First-principles data

DFT-r2SCAN predicts that Cs3WO4F (I4/mcm) has a ΔH$_{f}$ of -2.49 eV atom⁻¹.

optB86b-vdW predicts that GaAlP2 (P-4m2) has a ΔH$_{f}$ of -0.53 eV atom⁻¹.

r²SCAN+rVV10 gives ZnSO$_{4}$ (Pnma) a ΔH$_{f}$ of -1.61 eV atom⁻¹. Measurements on it find a formation enthalpy of -982.8 kJ/mol (orthorhombic, 298 K).

r²SCAN+rVV10 predicts that BiCdO2Cl (P21/m) has a ΔH$_{f}$ of -1.40 eV atom⁻¹.

DFT-r2SCAN gives CaZn$_{2}$N$_{2}$ (P$\bar{3}$m1) a ΔH$_{f}$ of -0.55 eV atom⁻¹.

r²SCAN+rVV10 gives LuZrSb (I4/mmm) a ΔH$_{f}$ of -0.86 eV atom⁻¹.

DFT-r2SCAN gives NiHg (Pm$\bar{3}$m) a ΔH$_{f}$ of 0.23 eV atom⁻¹.

r²SCAN+U predicts that NaNi3O6 (Cm) has a ΔH$_{f}$ of -1.03 eV atom⁻¹.

DFT-r2SCAN predicts that SrCa$_{2}$Sb$_{2}$ (P$\bar{3}$m1) has a ΔH$_{f}$ of -1.26 eV atom⁻¹.

DFT-r2SCAN predicts that L12 Pt3Ga (Pm-3m) has a ΔH$_{f}$ of -0.46 eV atom⁻¹. In experiments on it, the formation enthalpy is -165 kJ/mol (powder, direct synthesis calorimetry at 1373 K).

r²SCAN+U gives YCoO3 (Pnma) a ΔH$_{f}$ of -2.59 eV atom⁻¹.

DFT-r2SCAN gives OsPS (P2$_{1}$/c) a ΔH$_{f}$ of -0.64 eV atom⁻¹.